Simulation summary

BaBiAsO6 (P312)
functional: LDA
static ε_r: 12.0

ζ′-Au5Sn, under uniaxial strain of +1.5% in the [0001] direction
functional: HSE06
computed band-gap energy: 0.00 eV
experiment: unstrained Au5Sn (R32): band gap = 0 eV (a metal, no gap)

BaHfAs2O8 (C2/m)
functional: GGA-PBEsol
average ε_∞: 3.288
zero-frequency electronic refractive index (directional average): 1.813

LaIr2Al3 (P6/mmm)
functional: LDA
computed band-gap energy: 0.00 eV

ordered MgSn0.5Ge0.5N2 (Pmn21)
functional: LDA
atomic volume: 12.4 Å³ per atom

Al2BP3 (P3m1), under uniaxial strain of +3% in the [0001] direction
functional: WC
ΔE vs. the undeformed cell: 10.12 meV atom⁻¹
σ (uniaxial, tension positive): 6.166 GPa

Ni2CuAl (P4/mmm)
functional: LDA
single-crystal elastic constant C33: 259.5 GPa
single-crystal elastic constant C44: 148.0 GPa
Voigt-Reuss-Hill Poisson ratio ν_VRH: 0.301
longitudinal wave speed c_L in a polycrystal: 6.455 km/s
transverse acoustic velocity v_T in polycrystalline form: 3.442 km/s
Debye temperature from elastic wave velocities: 517.8 K

GeGa4STe6 (P-3m1)
functional: rVV10
formation energy per atom: -0.16 eV atom⁻¹

TaNb5As2P4 (Imm2), -1% equibiaxial strain in (001)
functional: HSE06
computed band-gap energy: 0.00 eV

stannite Cu2CdSiTe4
functional: GGA-PBEsol
formation energy per atom: -0.13 eV atom⁻¹

10H-ZnS (P63mc), -1.6% equibiaxial strain in (0001)
functional: r²SCAN
atomic volume: 19.1 Å³ per atom
experiment: unstrained ZnS (10-layer polytype, P63mc): volume = 19.76 Å³/atom (diffraction)

Ti3S4Se2 (P3m1)
functional: rVV10
frequency of the lowest Γ-point optical mode (negative values denote imaginary frequencies): 26.56 cm^-1